Calculated properties

(001) SrN2 surface (space group I4/mmm, No. 139), 12.6 Å slab by PBE => E_vac − E_F 2.92 eV
Ca2MgWO6 (space group P21/c, No. 14) by r²SCAN => formation energy from the elements -3.04 eV/atom
3R-WS2 (space group R3m, No. 160), 2D sheet, thickness of 2 layers by LDA (remark: doubtful) => electron affinity (EA) 4.13 eV
(11-20) R8 Ge surface, hydrogen-terminated film, 7.5 Å thick by PBEsol (remark: doubtful: it includes the strain energy of another functional's geometry) => surface energy γ relative to the bulk crystal and gas-phase H2 0.270 J m-2
(110) B2 CsBr surface, 9.0 Å slab by HSE06@PBE => calculated direct gap E_g,dir 4.947 eV [lab value: bulk CsBr (Pm-3m): band gap 7.3 eV]
ordered InI0.625Cl0.375, 2D sheet by vdW-DF-cx (remark: doubtful: it includes the strain energy of another functional's geometry) => alloy formation energy referenced to the corresponding InI and InCl sheets 26.91 meV atom⁻¹
(111) Au surface (space group Fm-3m, No. 225), 9.4 Å slab by PBEsol+D3(BJ) (remark: doubtful: it includes the strain energy of another functional's geometry) => surface energy σ 1.77 J m-2 [lab value: Au (Fm-3m): mean surface energy 1.41 J/m² (near melting point)]
D022-TiGa3 by RPBE => D(E) averaged from about 0.2 eV below to about 0.2 eV above E_F 0.361 states/eV per atom, ⟨v_F⟩ 5.508 10⁵ m/s
α-Al by PET-OMat-S (machine-learned potential) => bulk modulus 76 GPa [lab value: bulk modulus 70 GPa]
ordered Hf0.4Ti0.6N (space group I4/mmm, No. 139), point defect C_N (next to 1 Hf and 5 Ti), 1-in-25 replacement by r²SCAN => D(E) averaged from about 0.4 eV below to about 0.4 eV above E_F 0.374 states/eV per atom
ordered SnS0.25Se0.5Te0.25 (space group Pm, No. 6), 2D sheet, layer number N = 1 by rev-vdW-DF2 => ionization potential (IP) 4.29 eV
RuCuAl4 (space group I422, No. 97) by PET-OMat-S (machine-learned potential) => lowest optical phonon frequency at Γ (imaginary shown as negative) 101.2 cm-1
Si5Ge3 (space group P-43m), Ga substituting for Si (next to 3 Ge and 1 Si), 1 in 20 by PBEsol (remark: doubtful) => substitution energy E_sub 0.24 eV
PbSbAsO6 (space group P312, No. 149) by SevenNet-0 (machine-learned potential) => formation energy from the elements -1.37 eV/atom
(10-10) β-CuCl surface, 6.6 Å slab by vdW-DF => electron affinity (EA) 3.92 eV
Hf3C2N (space group Immm), neutral H interstitial, 30-atom cell, from the pure elements by PET-OMat-S (machine-learned potential) => formation energy 1.29 eV